First-principles data

With GGA-PBE, we obtain for the (010) surface of BaNCSCl [P21/m] (6.9 Å film) a calculated smallest direct gap of 3.865 eV.

Calculations on magnesium germanium nitride [P3m1, #156] with MS2 yield a calculated smallest direct gap of 0.320 eV. In experiments on MgGeN2 (Pna21), the band gap is 4.28 eV (film, optical transmittance).

Calculations on Zn2SeTe [R3m, #160] with HSE06@PBE yield a calculated smallest direct gap of 1.400 eV. Experiment gives ZnSe0.5Te0.5 (alloy, F-43m) a band gap of 2.3 eV.

With HSE06@PBE, we obtain for AlGa3P2As2 (010) [Cm, #8] (d_slab = 5.9 Å) a calculated smallest direct gap of 1.146 eV.

Calculations on the (110) surface plane of rutile (titanium(IV) oxide) (d_slab = 13.0 Å) with GGA-PBEsol yield a calculated smallest direct gap of 2.091 eV. In experiments on bulk TiO2 (rutile, P42/mnm), the smallest direct gap is 3.2 eV.

With HSE06@PBE, we obtain for AlBiO3 (100) [C2/m, #12] (d_slab = 11.8 Å) a calculated smallest direct gap of 3.782 eV.

With GGA-PBE, we obtain for the (110) surface of Na2S [Fm-3m] (6.8 Å film) a calculated smallest direct gap of 2.301 eV.

With HSE, we obtain for ZnMg2O3 (10-10) [P-3m1, #164] (d_slab = 10.4 Å) a calculated smallest direct gap of 1.193 eV.